Formula, Space group, System, Method, Remark, Result, experimental value
Mg₂SnSiN₄, I-4, +1% [001] uniaxial strain, DFT-PBEsol, without LO-TO splitting, top optical phonon 766 cm⁻¹, -
Au₂InBi, P4/mmm, -, DFT-PBEsol, -, elastic constant C44 0.05 GPa, -
ordered Hf₀.₅Ti₀.₅O₂, P-42₁m, "(001) in-plane biaxial strain of +1.6%, no out-of-plane cell relaxation", MS2, -, computed smallest direct gap 2.708 eV, -
SNF, P-42₁c, at 3 GPa, r²SCANh, -, onset of strong absorption (10 per μm) 5.304 eV; reflectance at 589 nm 10.46 %; refractive index at 589 nm 1.956; extinction coefficient at 589 nm 0.000; refractive index at 193 nm 2.148; extinction coefficient at 193 nm 0.939, -
ZnV2O4, I41/amd, +1% biaxial strain in the (001) plane, DFT-PBEsol, -, strain normal to the (001) plane -1.213 %, -
YPt₂Sn, P6₃/mmc, -, DFT-PBEsol, -, volume 19.7 Å³ per atom, -
Sr4In2C, I41/amd, -, DFT-PBEsol, -, volume 30.9 Å³ per atom, -
FeIr₃Pd₃, Cm, -, PET-OMat-S (machine-learned potential), not the ground state; without LO-TO splitting, top optical phonon 215 cm⁻¹, -
tetragonal calcium titanium oxide perovskite, -, "+1.5% strain along [110], no Poisson relaxation", MACE-MPA-0 (machine-learned potential), -, lowest optical phonon at the zone centre (negative if imaginary) -157.4 cm⁻¹, -
MoGeO₂, P3m1, in the MoSnO₂ lattice, r²SCAN+rVV10, -, mean distance to the nearest neighbour 2.032 Å; mean distance from the Ge site to its first shell of neighbours 1.980 Å, -
ilmenite LN, -, applied [1-100]–[0001] shear of +3.6%, DFT-PBEsol, -, energy relative to the unstrained cell 0.928 meV/atom; shear stress 0.726 GPa, -
K₂Li₄Ac₂BiSb₃, Cm, in the Rb₂Li₄Ac₂BiSb₃ lattice, DFT-HSE06, -, computed smallest direct gap 1.103 eV, -
Zr₆In₂N, P4/mmm, -, PET-OMat-S (machine-learned potential), -, elastic constant C44 54.40 GPa; Poisson's ratio (Hill average) 0.325; longitudinal speed of sound in a polycrystal 4.901 km/s; transverse speed of sound in a polycrystal 2.495 km/s; elastic Debye temperature 305.3 K, -
orthorhombic AgCNS, -, -, DD-RSH-CAM, -, computed band gap 4.76 eV, "AgCNS (C2/c): band gap = 3.4 eV (powder, nanostructure, diffuse reflectance)"
4H-Ge, P63/mmc, +3% shear strain between [0001] and [11-20], optB88-vdW, -, energy relative to the unstrained cell 2.390 meV/atom; shear stress 1.071 GPa, -
MgPbHg₆Se₈, Pm, in the CdPbHg₆Se₈ lattice, DFT-r2SCAN, -, median energy of the optical transitions 3.579 eV, -
ruthenium metal (Ru), -, -1.5% [11-20] uniaxial strain, DFT-r2SCAN, -, lattice constant a 2.707 Å; lattice constant c 4.276 Å; density 12.49 g/cm³; mean distance to the nearest neighbour 2.641 Å; shortest distance from Ru to its first shell of neighbours 2.641 Å; longest distance from Ru to its first shell of neighbours 2.707 Å, "unstrained Ru (cph, P63/mmc): density = 12.45 g/cm³ (293 K); unstrained Ru (hcp, P63/mmc): a = 2.704, c = 4.282 Å (298 K)"
KGdTe₂, R-3m, +1.5% [1-100] uniaxial strain, DFT-r2SCAN, -, net moment 1.75 μB per atom, -
LaLuSe₃, Pnma, -, DFT-r2SCAN, -, energy of formation -2.24 eV per atom, -
Cd₂SnGeAs₂Sb₂, P1, -, DFT-r2SCAN, -, volume 29.9 Å³ per atom, -
Au₂CuSb, P4/mmm, -, PET-MAD-S 1.6 (machine-learned potential), without LO-TO splitting, top optical phonon 163 cm⁻¹, -
Ga2O2ClBr, Pmm2, -, G0W0+BSE, -, refractive index at 589 nm with excitons 1.893, -
Ca₃RuFe₂O₉, P4/mmm, in the Sr₃RuFe₂O₉ lattice, DFT-HSE06, -, computed band gap 0.00 eV, -
trigonal Cr₅S₆, -, -, DFT-HSE06, not the ground state, largest spin moment on one atom 3.777 μB, "ordered moment = 2.77 μB (for Cr, 4.2 K, Cr II site)"
CrFeH, Pmma, biaxially strained by +1.5% in the (100) plane, DFT-PBEsol, -, "density of states within about 0.2 eV of the Fermi level 0.783 states/eV per atom; energy relative to the unstrained cell 6.191 meV/atom; mean in-plane stress, positive in tension 8.515 GPa", -
PtAg, Pmmn, -, PET-OMAD-S (machine-learned potential), -, bulk modulus 178 GPa, -
SrPbZnSb₂, Cmc2₁, -, DFT-PBEsol, -, energy of formation -0.41 eV per atom, -
C₄H₉N₇, P2₁/m, at 2 GPa, r²SCAN+D3(BJ), -, longest distance from H to its first shell of neighbours 1.079 Å; change in volume -9.652 %, -
Ge₅SSe₃Te, R3m, -, SevenNet-l3i5 (machine-learned potential), doubtful: it relaxed to a cell whose proportions differ from the given one's by over 8%, energy of formation -0.19 eV per atom, -
RuNi₃Cu₃Al, R3m, -, PET-OMat-S (machine-learned potential), -, volume 11.9 Å³ per atom, -
CdSc₂HfO₆, P-6m2, -, r²SCAN+rVV10, -, density of states within about 0.2 eV of the Fermi level 0.101 states/eV per atom, -
gamma-manganese monosulfide, P6₃mc, at 1.5 GPa, mBEEF, not the ground state, computed band gap 0.53 eV, -